Calculated properties

Task: estimate the r2SCAN result for ZrRhPdAu [Pmmm].
Answer: lattice constant a 3.832 Å, lattice constant b 4.014 Å, lattice constant c 4.233 Å, density 12.69 g/cm³ and mean distance to the nearest neighbour 2.775 Å

Task: estimate the PBEsol result for W₂RhCuAl₈ [P312, trigonal].
Answer: elastic constant C33 267.9 GPa, elastic constant C44 87.23 GPa, Poisson's ratio (Hill average) 0.324, longitudinal speed of sound in a polycrystal 5.670 km/s, transverse speed of sound in a polycrystal 2.893 km/s and elastic Debye temperature 394.6 K

Q: What does HISS give for LaEuPd₆Au₄ [Immm, orthorhombic]?
A: The net magnetic moment is 0.58 μB per atom.

Q: What does PBEsol give for SrMg₂SbBi [P3m1, trigonal]?
A: The mean electron effective mass is 0.28 electron masses.

Task: estimate the optPBE-vdW result for B₂NP [Pmn2₁, orthorhombic].
Answer: formation energy -0.36 eV per atom

Task: estimate the HISS result for LaCuIn₂Si [Imm2, orthorhombic].
Answer: volume 21.9 Å³ per atom

Task: estimate the r2SCAN result for WMoRhPt [Pmmm, orthorhombic].
Answer: density of states within about 0.2 eV of the Fermi level 0.650 states/eV per atom, mean Fermi velocity 4.521 10⁵ m/s, Drude plasma energy (mean over directions) 6.331 eV and resistivity times mean free path, ρλ (mean over directions) 8.450 10⁻¹⁶ Ω m²

Q: What does r2SCAN+rVV10 give for Si₂Se [Cmcm, orthorhombic] (2 GPa)?
A: The volume is 21.8 Å³ per atom.

Task: estimate the PBEsol result for Mg₃ZnGe₈ [R3̄m, rhombohedral].
Answer: lowest optical phonon at the zone centre (negative if imaginary) -52.87 cm⁻¹

Task: estimate the PET-OMAD-S+D3(BJ) (machine-learned potential) result for WMo₃Se₈ [P6̄m2, hexagonal] (-0.75% axial strain in the [112̄0] direction) (remark: without LO-TO splitting).
Answer: highest zone-center phonon frequency 359 cm⁻¹

Task: estimate the MS1 result for W₂SSe₃ [P1̄, triclinic] (remark: doubtful: it includes the strain energy of another functional's geometry).
Answer: formation energy -0.45 eV per atom

Q: What does PBEsol+U give for TmBi₂O₄Br [P4/mmm, tetragonal] (-0.75% biaxial strain parallel to (001))?
A: The volume is 16.7 Å³ per atom.
Measurements on unstrained TmBi2O4Br (P4/mmm) find a volume of 16.95 Å³/atom (diffraction).

Task: estimate the PBEsol result for ZrO2 [Pca21] (+0.5% biaxial strain in the (010) plane).
Answer: lowest optical phonon at the zone centre (negative if imaginary) 123.5 cm⁻¹, mean electronic relative permittivity 5.519 and long-wavelength refractive index (mean over directions) 2.349
Experimentally, unstrained ZrO2 (phase not stated) has an electronic permittivity of 4.8 (refractive index squared) and a refractive index of 2.19 (average index).

Q: What does PBEsol give for SrCa₃As₂ [Immm, orthorhombic]?
A: The calculated band gap is 0.00 eV.

Q: What does r2SCAN give for SrMg₂O₃ [Immm, orthorhombic]?
A: The formation energy is -2.90 eV per atom.

Q: What does HISS give for Pb₃SnSe₃S [Cm, monoclinic] (remark: doubtful: the cells may differ in a second way, such as a distortion that only some of them made, so their differences needn't come from the stated change)?
A: The hole mass (harmonic mean over directions) is 0.139 m_e.

Task: estimate the rev-vdW-DF2 result for Te [Fmmm].
Answer: volume 31.0 Å³ per atom
Experimentally, Te (P3221) has a volume of 33.77 Å³/atom (diffraction).

Task: estimate the BEEF-vdW result for Na3As-type tripotassium arsenide [P6₃/mmc, hexagonal] (remark: doubtful: the gap is so narrow that the bands may be crossed or inverted).
Answer: calculated smallest direct gap 0.096 eV

Q: What does r2SCAN+D3(BJ) give for VClBr₃ [Pmn2₁, orthorhombic]?
A: The calculated band gap is 0.32 eV.

Task: estimate the HSE06 result for Zr₄Rh₄AsP₃ [P4̄3m, cubic] (remark: doubtful: it includes the strain energy of another functional's geometry).
Answer: energy of mixing from ZrRhAs and ZrRhP in the F-43m structure 3.838 meV/atom

Q: What does PBEsol give for AlGa₂PAs₂ [I4̄m2, tetragonal]?
A: The formation energy is -0.38 eV per atom.

Q: What does PET-OMat-S (machine-learned potential) give for In₂Se (diindium selenide) [Cmcm, orthorhombic]?
A: The lowest optical phonon at the zone centre (negative if imaginary) is 27.77 cm⁻¹.

Task: estimate the HSE06 result for Mg₂ZnCd₂O₅ [Imm2, orthorhombic].
Answer: longitudinal speed of sound in a polycrystal 5.699 km/s, transverse speed of sound in a polycrystal 2.658 km/s and elastic Debye temperature 374.6 K

Q: What does SCAN+rVV10 give for SiO₂ (silicon dioxide) [I4̄2d, tetragonal] (+3% axial strain in the [110] direction)?
A: The calculated band gap is 6.33 eV.
When unstrained SiO2 (amorphous, fused silica) is measured, the band gap is 8.9 eV.

Q: What does HSE06 give for In2Ga3NAs4 [R3m] (+1% biaxial strain in the (0001) plane)?
A: The volume is 22.7 Å³ per atom.

Task: estimate the PBEsol result for MgSnTeO₆ [P312, trigonal] (remark: doubtful).
Answer: hole mass (harmonic mean over directions) 3.353 m_e

Task: estimate the WC result for Y₄Sc₂C₃ [C2/m, monoclinic].
Answer: density of states within about 0.2 eV of the Fermi level 0.923 states/eV per atom

Q: What does r2SCAN give for MgHgS₂ [R3̄m, rhombohedral] (4 GPa)?
A: The volume is 22.2 Å³ per atom.

Task: estimate the HISS result for Cd₂GeSiP₄ [I4̄, tetragonal] (3 GPa).
Answer: calculated band gap 2.25 eV

Q: What does PET-OMat-S (machine-learned potential) give for CaInAlSe4 [I-4] (remark: without LO-TO splitting)?
A: The highest zone-center phonon frequency is 366 cm⁻¹.

Task: estimate the PBEsol result for CsKRb₂Li₄Te₄ [I4mm, tetragonal] (+0.75% biaxial strain parallel to (001)) (remark: without LO-TO splitting).
Answer: highest zone-center phonon frequency 317 cm⁻¹

Q: What does r2SCAN+D3(BJ) give for In₆TeS₅ [Cm, monoclinic]?
A: The mean electron effective mass is 0.17 electron masses.